{"formula": "orthorhombic CuIrMg3(110) slab", "sg": "No. 63", "case": "slab thickness = 8.6 Å", "xc": "hybrid DFT (HSE06)", "computed band gap [eV]": 0.00}
{"formula": "orthorhombic ordered Cs0.5K0.5C", "sg": "No. 62", "xc": "hybrid DFT (HSE06)", "computed band gap [eV]": 4.78}
{"formula": "wolframite-type magnesium molybdate(001) slab", "case": "slab thickness = 9.8 Å", "xc": "hybrid DFT (HSE06)", "computed band gap [eV]": 4.65, "measured": "bulk MgMoO4 (C2/m): band gap 4.97 eV (single crystal, optical absorption edge)"}
{"formula": "cubic BiAuSr2", "sg": "No. 225", "xc": "hybrid DFT (HSE06)", "computed band gap [eV]": 0.64}
{"formula": "monoclinic Mn2Pt3Ni3La4Si8", "sg": "No. 5", "xc": "DFT (r2SCAN)", "computed band gap [eV]": 0.00}
{"formula": "tetragonal IrBaGe(100) slab", "sg": "No. 129", "case": "slab thickness = 6.3 Å", "xc": "HISS+SOC", "computed band gap [eV]": 0.00}
{"formula": "KCNS", "sg": "Pbcm", "xc": "HSE06@PBE", "computed band gap [eV]": 5.24}
{"formula": "rhombohedral neptunyl difluoride", "sg": "No. 166", "xc": "MS0", "computed band gap [eV]": 0.81}